Computed values

At the PET-OMat-S (machine-learned potential) level, YbTlSSe (R3m) (remark: doubtful: it relaxed to a cell whose proportions differ from the given one's by over 8%) shows a bulk modulus K of 41 GPa.

At the DFT (PBE) level, a (001) slab of FeB-type SiTi (Pnma) (9.9 Å film) (remark: doubtful: it includes the strain energy of another functional's geometry) shows a surface energy γ of 2.40 J/m2.

According to DFT (PBEsol), neutral $\mathrm{v_{Ge}}$ in α-quartz GeO$_{2}$ (P3$_{2}$21) (27-atom cell) has a mean outward relaxation of the nearest neighbours around the defect of -0.207 Å and a maximum atomic displacement in the host lattice of 0.625 Å.

In experiments on BN (cubic, F-43m), the electron affinity is -0.3 eV. At the WC level, the (10-10) surface of w-BN (P63mc) (8.8 Å film) shows an electron affinity (EA) of 2.66 eV.

According to PET-MAD-S 1.6 (machine-learned potential), a (10$\bar{1}$0) slab of TaW$_{2}$ (P$\bar{3}$m1) (11.8 Å film) has a surface energy γ of 3.51 J/m2.

At the PBE+D3(BJ) level, GeIn$_{2}$O$_{7}$Si (Cm) shows a CBM effective mass of 0.30 m_0.

At the PET-MAD-S 1.6 (machine-learned potential) level, AgAl$_{8}$AuCu$_{2}$ (C222) (remark: doubtful: the cell and its end members may not have kept one structure) shows an energy relative to the composition-weighted average of AuCuAl$_{4}$ and AgCuAl$_{4}$ in their Cmme forms of -4.222 meV/atom.

According to DFT (PBE), HfIn$_{6}$MgO$_{12}$ (C2) has an average distance between In and its 4 nearest neighbours of 2.109 Å.

According to DFT (PBE), $\mathrm{I_{Te}}$ (next to 3 Mo) in MoSe$_{3}$TeW (P3m1) (1 in 6) (remark: doubtful: it includes the strain energy of another functional's geometry) has a ΔE$_{sub}$ of 1.07 eV.

At the DFT (PBE) level, CNb$_{3}$P$_{2}$ (R32) (remark: doubtful) shows a mean density of states in a window of roughly ±0.4 eV centred on E$_{F}$ of 0.605 states/eV per atom.

At the DFT (PBEsol) level, AlGa$_{2}$InS$_{6}$ (R3) shows a bulk modulus K of 94 GPa.

In the lab, TeZn (P63mc) shows a band gap of 2.3 eV (nanostructure, micro-photoluminescence of single nanowires at room temperature). According to HSE06@PBE, neutral $\mathrm{O_{i}}$ in wurtzite TeZn (36-atom cell) has a calculated largest spacing between adjacent energy levels near the Fermi level of 2.338 eV and a calculated energy of the lowest unoccupied state relative to the highest occupied state of 2.338 eV.

At the r2SCAN meta-GGA level, a (11$\bar{2}$0) slab of PdSe (P6$_{3}$/mmc) (7.6 Å film) shows a mean density of states in a window of roughly ±0.2 eV centred on E$_{F}$ of 0.554 states/eV per atom.

At the DFT (PBEsol) level, AuCuSn$_{2}$ (P$\bar{3}$m1) shows an atomic volume of 20.3 Å³/atom.

In the lab, bulk In2O3 (corundum type, R-3c) shows a band gap of 3.0 eV (approximate). At the HSEsol level, a (10$\bar{1}$1) slab of rhombohedral In$_{2}$O$_{3}$ (9.2 Å film) shows a calculated band gap of 2.15 eV.

According to PET-MAD-S 1.6 (machine-learned potential), a (001) slab of GeRh (Pnma) (6.5 Å film) has a surface energy γ of 1.61 J/m2.

At the r2SCAN meta-GGA level, neutral $\mathrm{H_{i}}$ in fluorite-type Cl$_{2}$Sr (24-atom cell) shows a total spin magnetic moment of the cell of 1 Bohr magnetons.

At the DFT-LDA level, Mn substituting for Ni in NiCu2 (Fm-3m) (1 in 8) shows an a of 5.342 Å, an average of the 8 shortest interatomic distances from the doping site of 2.371 Å and a relative variation of the volume per atom of 1.357 %.

According to PET-MAD-S 1.6 (machine-learned potential), Hg$_{3}$Se$_{2}$Te$_{2}$Zn (Pm) has a G$_{VRH}$ of 15.01 GPa, a Young's modulus (Voigt–Reuss–Hill average) of 40.36 GPa, a polycrystalline Poisson's ratio ν (Hill average) of 0.344, a longitudinal wave velocity of the polycrystalline aggregate of 2.942 km/s, a transverse elastic wave velocity in the polycrystal of 1.433 km/s and a Debye characteristic temperature from elastic data of 153.1 K.

At the r2SCAN meta-GGA level, neutral $\mathrm{v_{In}}$ in As$_{4}$Ga$_{3}$In (P$\bar{4}$3m) (32-atom cell) shows a mean outward relaxation of the nearest neighbours around the defect of -0.246 Å and a maximum atomic displacement in the host lattice of 0.246 Å.

According to rSCAN, a (110) slab of AlGaN$_{2}$ (P4/mmm) (6.2 Å film) (remark: doubtful: it includes the strain energy of another functional's geometry) has a surface energy γ of 1.27 J/m2.

At the LAK level, AlInSb$_{2}$ (P$\bar{4}$m2) shows a calculated largest spacing between adjacent energy levels near the Fermi level of 1.311 eV and a calculated energy of the lowest unoccupied state relative to the highest occupied state of 1.311 eV.

At the PET-MAD-S 1.6 (machine-learned potential) level, the (10-10) surface of wurtzite ZnO (P63mc) (11.4 Å film) shows a surface energy γ of 1.10 J/m2.

According to DFT (PBEsol), a (11$\bar{2}$0) slab of CGe$_{2}$Si$_{3}$ (P3m1) (5.4 Å film) has a calculated band gap of 0.00 eV.